Benchmark for Au3Cd5 (I4/mcm)

### Volume
| source | value | notes |
|---|---|---|
| r2SCAN | 19.78 Å³/atom | calculated |
| r²SCAN+rVV10 | 19.37 Å³/atom | calculated |
| measured | 19.25 Å³/atom | diffraction |